monoclinic Ga1 In2 N3 (space group Pm) by DFT (PBEsol) → lattice constant a 5.926 Å, lattice constant b 3.398 Å, lattice constant c 8.365 Å, density 6.729 g/cm³, mean distance to the nearest neighbour 2.034 Å, β of the conventional cell 90.36 °
double perovskite MgPb₂TeO₆ (space group Fm3̄m) by DFT (PBE) → lattice constant a 8.073 Å, density 8.361 g/cm³, mean distance to the nearest neighbour 2.142 Å, shortest distance from Pb to its first shell of neighbours 2.855 Å, longest distance from Pb to its first shell of neighbours 2.855 Å [experiment: a = 7.994 Å (cubic, powder, 298 K)]
CaCu5-type GdCo₅, -3% uniaxial strain along [0001] by DFT (PBE) → lattice constant a 4.993 Å, lattice constant c 3.835 Å, density 9.064 g/cm³, mean distance to the nearest neighbour 2.480 Å, shortest distance from Co to its first shell of neighbours 2.399 Å, longest distance from Co to its first shell of neighbours 2.496 Å [experiment: unstrained GdCo5 (P6/mmm): a = 4.974, c = 3.971 Å, density 8.86 g/cm³]
trigonal ordered Ge₀.₂₅Si₀.₇₅C (space group P3m1) by DFT (PBEsol) → lattice constant a 3.114 Å, lattice constant c 10.20 Å, density 3.973 g/cm³, mean distance to the nearest neighbour 1.894 Å, shortest distance from Ge to its first shell of neighbours 1.931 Å, longest distance from Ge to its first shell of neighbours 1.990 Å
cubic ordered Sn₀.₅Ge₀.₅ (space group F4̄3m), at 3 GPa by DFT (PBE) → lattice constant a 6.098 Å, density 5.606 g/cm³, mean distance to the nearest neighbour 2.640 Å, shortest distance from Ge to its first shell of neighbours 2.640 Å, longest distance from Ge to its first shell of neighbours 2.640 Å, change in volume -5.631 %
trigonal Hf2 O6 Zr1 (space group P3̄m1), at 5 GPa by DFT (PBEsol) → lattice constant a 3.549 Å, lattice constant c 8.695 Å, density 9.527 g/cm³, mean distance to the nearest neighbour 2.170 Å, shortest distance from Zr to its first shell of neighbours 2.177 Å, longest distance from Zr to its first shell of neighbours 2.185 Å
rhombohedral Al1 Ga2 Gd1 (space group R3̄m) by PBE+U → lattice constant a 6.286 Å, lattice constant c 20.92 Å
orthorhombic BaCl₂ (barium chloride) (space group Pnma), -2.4% biaxial strain in the (001) plane by DFT (PBEsol) → lattice constant a 7.575 Å, lattice constant b 4.563 Å, lattice constant c 9.526 Å, density 4.201 g/cm³, mean distance to the nearest neighbour 3.068 Å, shortest distance from Ba to its first shell of neighbours 3.025 Å [experiment: BaCl2 (Pnma): a = 7.878, b = 4.731, c = 9.415 Å (diffraction, on the paper's own axes); unstrained BaCl2 (Pnma): density 3.9 g/cm³ (298 K)]